First-principles data

1. kotulskite (PdTe) (P6_3/mmc, No. 194): r2SCAN resistivity times mean free path, ρλ (in the basal plane) 13.21 10⁻¹⁶ Ω m², resistivity times mean free path, ρλ (along c) 7.362 10⁻¹⁶ Ω m²
2. trigonal CMoNNb (P3m1, No. 156): PBEsol elastic constant C13 191.1 GPa, elastic constant C33 795.8 GPa, elastic constant C44 273.2 GPa, Drude plasma energy (mean over directions) 3.497 eV, Drude plasma energy (in the basal plane) 3.637 eV, Drude plasma energy (along c) 3.198 eV
3. cubic AuTa (Pm-3m, No. 221): PW91 volume 18.0 Å³/atom
4. tetragonal AsB2N (P-4m2, No. 115): r2SCAN calculated band gap 0.15 eV
5. hexagonal CdS (P6_3mc, No. 186): Stillinger-Weber (force field) volume 24.8 Å³/atom; vs experiment: CdS (F-43m): volume = 24.81 Å³/atom (diffraction)
6. hexagonal CdGeY (P6_3/mmc, No. 194): r2SCAN density of states within about 0.2 eV of the Fermi level 0.460 states/eV per atom
7. trigonal CN2Ti3 (P-3m1, No. 164): r2SCAN energy of formation -1.67 eV/atom
8. Heusler Ag2LiSn (Fm-3m, No. 225): LDA (remark: doubtful: it includes the strain energy of another functional's geometry) energy of formation -0.26 eV/atom
9. tetragonal ordered CuI0.5Br0.5 (P-4m2, No. 115): PBEsol shear modulus (Hill average) 14.66 GPa, Young's modulus (Hill average) 40.15 GPa, highest zone-centre vibration of the computed cell 163.9 cm⁻¹, energy of mixing from CuBr and CuI in the F-43m structure 7.660 meV/atom, Poisson's ratio (Hill average) 0.369, longitudinal speed of sound in a polycrystal 3.501 km/s
10. B2 AlNi, at 2.5 GPa: PBEsol volume 11.6 Å³/atom; vs experiment: AlNi (Pm-3m) at ambient pressure: volume = 11.96 Å³/atom (diffraction)
11. c-BN, biaxially strained by +1% in the (111) plane: LDA mean electron mass 0.38 m_e
12. MgB2 (P6/mmm), on the lattice of YB2: PBEsol density of states within about 0.2 eV of the Fermi level 0.263 states/eV per atom, mean Fermi velocity 7.845 10⁵ m/s, Drude plasma energy (mean over directions) 6.332 eV, Drude plasma energy (in the basal plane) 6.491 eV, Drude plasma energy (along c) 6.001 eV, resistivity times mean free path, ρλ (mean over directions) 10.66 10⁻¹⁶ Ω m²
13. CGeTi2 MAX phase, (0001) plane strained biaxially by +3%, remaining dimensions unchanged: PBEsol density of states within about 0.2 eV of the Fermi level 0.417 states/eV per atom, energy relative to the unstrained cell 26.98 meV/atom, mean in-plane stress, positive in tension 10.42 GPa
14. trigonal AlB2N2P (P3m1, No. 156), biaxially strained by +0.75% in the (0001) plane: r2SCAN calculated smallest direct gap 1.656 eV
15. InN, biaxially strained by +1.2% in the (0001) plane: PW91 (remark: doubtful: the gap is so narrow that the bands may be crossed or inverted) calculated smallest direct gap 0.043 eV; vs experiment: unstrained InN (P63mc): band gap = 0.7 eV (photoluminescence)
16. rock-salt NaBr (Fm-3m), at 0.5 GPa: PET-OMAD-S (machine-learned potential) (remark: without LO-TO splitting) top optical phonon 143 cm-1; vs experiment: NaBr (Fm-3m): highest zone-centre phonon = 135 cm⁻¹ (film, far-infrared transmission)